Computed values

- AgCu2Sn (space group Fm-3m), +3% biaxial strain in the (111) plane: PET-MAD-S 1.6 (machine-learned potential) atomic volume 16.3 Å³ per atom
- MnFe7 (space group P-6m2): MEAM (force field) softest optical mode frequency at q = 0 (negative if unstable) 43.46 cm^-1
- Ni3PtFe3 (space group R3m): LDA (remark: doubtful: it includes the strain energy of another functional's geometry) ΔH_f 0.12 eV/atom
- Al2ZnO4 spinel, +2.4% biaxial strain in the (001) plane: PBEsol+U electron band mass 0.34 m_0
- AlGaInP3 (space group Cm), at 2 GPa: GGA-PBE d_max from Ga to its first coordination shell 2.386 Å, ΔV/V -2.577 %
- GeSn5 (space group P3m1): PET-OMAD-S (machine-learned potential) atomic volume 32.7 Å³ per atom
- SnTi2Pb3O9 (space group Cm): GGA-PBE shortest Ti–neighbor distance in the first coordination shell 1.735 Å, d_max from Ti to its first coordination shell 1.740 Å
- ZnCdO2 (space group P3m1): SCAN calculated E_g^dir 0.330 eV
- Ga5InAs6 (space group R3): HSE06@PBE calculated E_g^dir 0.927 eV
- anatase (TiO2), -3% biaxial strain in the (110) plane: PET-OMat-S (machine-learned potential) atomic volume 11.4 Å³ per atom; vs observed: unstrained TiO2 (I41/amd): volume 11.37 Å³/atom (298 K, diffraction)
- Al2GaInO6 (space group R3), -2.4% uniaxial strain along [0001]: GGA-PBEsol total energy per atom referenced to zero strain 5.137 meV per atom, applied uniaxial stress (σ > 0 for tension) -6.718 GPa
- LiNaClBr (space group R3m), -3% biaxial strain in the (0001) plane: GGA-PBE (remark: without LO-TO splitting) top zone-centre optical mode 304 cm^-1